| Crystal | Symmetry | Case | Functional | Remark | Maximum spin magnetic moment on a single atom [Bohr magnetons] | experimental value |
|---|---|---|---|---|---|---|
| As1 F6 Li1 | R-3, rhombohedral | ruthenium dopant on an arsenic site (Ru(As)), 1 in every 4 substituted | PBE | doubtful | 1.559 | - |
| cobalt blue (CoAl2O4) | - | - | LDA+U | - | 2.646 | ordered moment = 1.9 μB (spinel, for Co, 3 K, neutron powder diffraction) |
| GdScO3 | Pnma | (100) surface, 5.8 Å film | PBE | - | 6.759 | - |
| Eu1 O1 | - | (110) thin film, around 9 Å in thickness | HSE06 | - | 6.756 | - |
| Ba3 Hf2 O9 Zr1 | P4/mmm, tetragonal | vanadium dopant on a hafnium site, 1 in every 4 substituted | LDA | - | 0.864 | - |
| Hg1 Mn1 Te2 (11-20) surface | R3m, rhombohedral | slab thickness = 6.8 Å | PBEsol | not the ground state | 4.130 | - |
| Al1 Cr4 Cu1 S8 | F-43m, cubic | - | LDA+U | - | 3.104 | ordered moment = 2.2 μB (for Cr, 2 K, powder neutron diffraction) |
| Bi2 Sb2 Se1 Te5 | - | neutral tellurium-site vacancy (V(Te)) (site 3 of 5) in a sheet, 20-atom simulation cell | RPBE | - | 0.007 | - |
| ordered Zr1.5Hf1.5N4 | Imm2, orthorhombic | neutral hafnium-site vacancy (V(Hf)) (6-fold site), 28-atom simulation cell | r2SCAN | - | 0.461 | - |
| Cu1 K1 Mn1 S2 (1 0 0) surface | I-4m2, tetragonal | slab thickness = 5.8 Å | WC | - | 3.997 | - |
| Ta3SbO10 | Pm | N substituting for O (site 1 of 10), 10% N | PBE | doubtful | 0.606 | - |
| beta-Mn2V2O7 (0 1 0) surface | - | slab thickness = 8.5 Å | r2SCAN | - | 3.954 | - |
| Mg1 O1 | I4/mmm, tetragonal | neutral magnesium-site vacancy (V(Mg)), biaxial ε∥ = -1.2% on (001), 32 atoms/cell | PBE | - | 0.157 | - |
| Al1 Cl2 Cr1 O2 | Pmm2, orthorhombic | - | LDA | - | 3.033 | - |
| Ba1 Fe2 O8 P2 (1 0 0) surface | P-1, triclinic | slab thickness = 8.1 Å | PBE | - | 3.568 | - |
| ordered In0.5Al0.5P | P-4m2, tetragonal | neutral phosphorus-site vacancy (V(P)), 32-atom simulation cell | RPBE | - | 0.230 | - |